Simulation summary

We ran MACE-MPA-0 (machine-learned potential) on SrCaZr2Nb4O16 (C2) and found that its mean atomic volume is 12.6 Å³/atom. When an Au-on-Ge substitution (AuGe) (site 1 of 2) in SnGe₂SeTe₂ (Cm) (1 in 8) is calculated with LDA (remark: doubtful: it includes the strain energy of another functional's geometry), the ΔE_sub is 1.15 eV. We ran PBE on the (110) surface of TaNbW3 (I4mm) (4.6 Å film) and found that its average nearest-neighbour interatomic distance is 2.620 angstrom, its slab thickness between the outermost nuclei is 2.232 angstrom and its shortest nearest-neighbor distance is 2.542 angstrom. We ran r²SCAN on Nb₃Co₃Ni₅ (Cm) and found that its density of states within about 0.4 eV of the Fermi energy is 0.728 states/eV per atom, its spin polarization ratio near the Fermi energy is -33.02 % and its largest local spin magnetic moment μ_spin is 1.296 μ_B. In the lab, bulk RuAs2 (Pnnm) shows an optical gap of 0.8 eV (powder, 295 K, approximate, diffuse reflectance). When the (100) surface plane of marcasite-type ruthenium diarsenide (Pnnm) (13.7 Å film) is calculated with PBE, the computed bandgap energy is 0.00 eV. In experiments on CoAl (Pm-3m), the Debye temperature is 630 K (calorimetric, adiabatic low-temperature calorimetry). When β-cobalt monoaluminide is calculated with r²SCAN, the Hill-averaged Poisson ratio is 0.215, the longitudinal wave speed c_L in a polycrystal is 7.798 km s⁻¹, the isotropic aggregate V_S is 4.700 km s⁻¹ and the θ_D from the mean sound velocity is 690.5 K. We ran optB88-vdW on an atomically thin sheet of 1T-titanium(IV) selenide (P3̄m1) (2 layers) and found that its density of states within about 0.2 eV of the Fermi energy is 0.234 states/eV per atom. We ran PET-OMat-S (machine-learned potential) on Pt₂GeSi (Pmc2₁) and found that its lowest zone-center optical phonon frequency (negative if imaginary) is -33.13 cm^-1. When the (010) surface plane of NaLiO₈Cl₂ (Amm2) (10.2 Å film) is calculated with PBE, the valence band maximum below the vacuum level is 7.64 eV. We ran PBEsol on As substituting for S (site 2 of 2) in Cd2SSe (P3m1) (12.5% As) and found that its lattice parameter a is 4.211 angstrom, its unit-cell edge length c is 13.88 angstrom, its mean dopant-site bond length (CN = 4) is 2.583 angstrom and its volumetric strain based on volume per atom is 0.625 %. We ran PBEsol on a N-on-O substitution (NO) (4-fold site) in A-type scandium(III) oxide (1 in 18) and found that its total spin moment m_s of the cell is 1 μ_B and its largest local spin magnetic moment μ_spin is 0.430 μ_B. When TaNb2C3 (Immm) is calculated with PBE, the density of states within about 0.4 eV of the Fermi energy is 0.355 states/eV per atom. Experiment gives LiTaO3 (R3c) a = 5.143, c = 13.756 Å (single crystal) and a density of 7.454 g/cm³ (trigonal, 298 K, X-ray density). When ferroelectric LiTaO3 (R3c) is calculated with PBEsol, the lattice parameter a is 5.140 angstrom, the unit-cell edge length c is 13.77 angstrom, the density ρ is 7.460 g cm⁻³, the average nearest-neighbour interatomic distance is 1.940 angstrom and the average nearest-neighbor distance around Ta (CN = 6) is 1.989 angstrom. In the lab, bulk Sb2Se1.5Te1.5 (alloy) shows an optical gap of 0.09 eV (optical properties). When an atomically thin sheet of Sb₄Se₃Te₃ (Pm) (2 layers) is calculated with HSE06, the computed bandgap energy is 0.63 eV. We ran HSE06@PBE on Al₃InO₆ (Pc) and found that its computed bandgap energy is 4.96 eV. When the (010) surface of GaAlN2 (Cm) (7.9 Å film) is calculated with HSE06@PBE, the computed minimum vertical band gap is 3.355 eV.